crystal	space group	system	expt.	functional	result
Al3AsSb2	I-4m2	substitutional Te impurity at the As site (Te_{As}), substituted fraction x = 1/9	-	r2SCAN meta-GGA	a-axis lattice constant 4.272 Å; cell parameter along the c axis 18.03 Å; average distance from the impurity site to the 4 nearest atoms 2.759 Å; ΔV/V (per-atom volumes) 0.990 %
Nb6O	C2/m	-	-	r2SCAN meta-GGA	a-axis lattice constant 4.896 Å; lattice parameter b 9.678 Å; cell parameter along the c axis 4.885 Å
Ca2NiN2	I4/mmm	In substituting for Ni, 1 in 6	-	r2SCAN meta-GGA	a-axis lattice constant 3.551 Å; cell parameter along the c axis 12.34 Å; average distance from the impurity site to the 2 nearest atoms 1.990 Å; ΔV/V (per-atom volumes) 1.777 %
Sc-Au-Cu-Ga compound Sc4Au2CuGa	R-3m	-	-	r2SCAN meta-GGA	a-axis lattice constant 4.729 Å; cell parameter along the c axis 23.18 Å
Cd5STe4	Cm	substitutional P impurity at the Te site (P_{Te}) (site 2 of 4), substituted fraction x = 1/12	-	r2SCAN meta-GGA	a-axis lattice constant 7.761 Å; lattice parameter b 4.505 Å; cell parameter along the c axis 18.71 Å; average distance from the impurity site to the 4 nearest atoms 2.500 Å; ΔV/V (per-atom volumes) -2.355 %
GaAl5As4Sb2	P2	substitutional Se impurity at the As site (Se_{As}) (site 3 of 3), dopant: Se, 12.5%	-	r2SCAN meta-GGA	a-axis lattice constant 5.868 Å; lattice parameter b 5.876 Å; cell parameter along the c axis 9.175 Å; average distance from the impurity site to the 4 nearest atoms 2.565 Å; ΔV/V (per-atom volumes) 0.649 %
Ti-Rh compound TiRh2	-	(010) surface slab, thickness ≈ 12 Å	-	DFT (PBEsol)	a-axis lattice constant 3.714 Å; lattice parameter b 3.820 Å; average distance from each atom to its closest neighbor 2.612 Å; thickness between the outermost atoms 9.779 Å
NbCoTe2 (niobium cobalt telluride)	Cmce	-	a = 7.84, b = 14.431, c = 6.237 Å (diffraction, on the paper's own axes)	r2SCAN+D3(BJ)	a-axis lattice constant 7.689 Å; lattice parameter b 14.59 Å; cell parameter along the c axis 6.304 Å; crystallographic density D_x 7.647 g/cc; average distance from each atom to its closest neighbor 2.535 Å; average interlayer spacing 7.294 Å
Mn-Pt-Al compound MnPt3Al2	P4/mmm	-	-	r2SCAN meta-GGA	a-axis lattice constant 2.846 Å; cell parameter along the c axis 10.73 Å
Ag-Zn-Sn compound Ag2Zn2Sn	P4/mbm	substitutional Li impurity at the Zn site (Li_{Zn}), substituted fraction x = 1/12	-	r2SCAN meta-GGA	a-axis lattice constant 7.757 Å; cell parameter along the c axis 3.015 Å; average distance from the impurity site to the 11 nearest atoms 2.866 Å; ΔV/V (per-atom volumes) -0.115 %
Mg-Pd-Ag compound Mg4PdAg2	R-3m	substitutional Pt impurity at the Ag site (Pt_{Ag}), substituted fraction x = 1/8	-	r2SCAN meta-GGA	a-axis lattice constant 4.563 Å; cell parameter along the c axis 22.02 Å; average distance from the impurity site to the 11 nearest atoms 2.841 Å; ΔV/V (per-atom volumes) -1.028 %
rocksalt titanium(IV) carbide	-	substitutional Cr impurity at the Ti site (Cr_{Ti}), dopant: Cr, 3.7%	-	DFT (PBEsol)	a-axis lattice constant 4.283 Å; average distance from the impurity site to the 6 nearest atoms 2.095 Å; ΔV/V (per-atom volumes) -0.730 %
La-Co compound LaCo2	P6/mmm	substitutional Lu impurity at the La site (Lu_{La}), substituted fraction x = 1/8	-	DFT (PBEsol)	a-axis lattice constant 3.865 Å; cell parameter along the c axis 4.135 Å; average distance from the impurity site to the 12 nearest atoms 2.995 Å; ΔV/V (per-atom volumes) -1.805 %
Ti5VN3 (titanium vanadium nitride)	Cmmm	substitutional Ta impurity at the vanadium site (Ta_{V}), substituted fraction x = 1/4	-	r2SCAN meta-GGA	a-axis lattice constant 6.978 Å; lattice parameter b 20.73 Å; cell parameter along the c axis 3.008 Å; average distance from the impurity site to the 3 nearest atoms 2.108 Å; ΔV/V (per-atom volumes) 1.087 %
post-perovskite magnesium metasilicate	-	substitutional Re impurity at the Mg site (Re_{Mg}), dopant: Re, 16.7%	-	HSE06 hybrid DFT	a-axis lattice constant 2.675 Å; lattice parameter b 9.386 Å; cell parameter along the c axis 6.711 Å; ΔV/V (per-atom volumes) 4.162 %
NaTi15Al8N8 (sodium titanium aluminum nitride)	P3m1	-	-	r2SCAN meta-GGA	a-axis lattice constant 5.989 Å; cell parameter along the c axis 13.67 Å
Y-Ru-Pt compound Y4RuPt3	P4/mmm	substitutional La impurity at the Y site (La_{Y}) (14-fold site), substituted fraction x = 1/16	-	r2SCAN meta-GGA	a-axis lattice constant 3.458 Å; cell parameter along the c axis 13.97 Å; average distance from the impurity site to the 14 nearest atoms 3.227 Å; ΔV/V (per-atom volumes) 0.922 %
Rh-Pt compound Rh3Pt	I4/mmm	-	-	r2SCAN meta-GGA	a-axis lattice constant 3.833 Å; cell parameter along the c axis 7.678 Å
Ba-Au-Sn compound Ba3Au9Sn2	C2/m	-	-	r2SCAN meta-GGA	a-axis lattice constant 15.26 Å; lattice parameter b 9.907 Å; cell parameter along the c axis 4.803 Å
Ga5Al2N5P2	Cm	-	-	r2SCAN meta-GGA	a-axis lattice constant 24.08 Å; lattice parameter b 3.355 Å; cell parameter along the c axis 4.712 Å; crystallographic density D_x 4.751 g/cc; average distance from each atom to its closest neighbor 1.987 Å; conventional unit-cell parameter β 101.0 degrees
Mg2Cd3Te5	C2	-	-	r2SCAN meta-GGA	a-axis lattice constant 14.56 Å; lattice parameter b 6.518 Å; cell parameter along the c axis 10.30 Å; crystallographic density D_x 4.913 g/cc; average distance from each atom to its closest neighbor 2.807 Å; conventional unit-cell parameter β 134.9 degrees
InAl3P4 (indium aluminum phosphide)	Pm	substitutional Zn impurity at the Al site (Zn_{Al}) (site 2 of 3), substituted fraction x = 1/12	-	r2SCAN meta-GGA	a-axis lattice constant 6.504 Å; lattice parameter b 3.910 Å; cell parameter along the c axis 6.820 Å; average distance from the impurity site to the 4 nearest atoms 2.366 Å; ΔV/V (per-atom volumes) -0.273 %
LiSn2BiSe4	P2/m	-	-	r2SCAN meta-GGA	a-axis lattice constant 7.207 Å; lattice parameter b 4.205 Å; cell parameter along the c axis 7.218 Å
La-Ru-Co compound LaRuCo2	R3m	substitutional Ca impurity at the La site (Ca_{La}), substituted fraction x = 1/8	-	DFT (PBEsol)	a-axis lattice constant 4.116 Å; cell parameter along the c axis 14.85 Å; average distance from the impurity site to the 2 nearest atoms 2.811 Å; ΔV/V (per-atom volumes) -0.379 %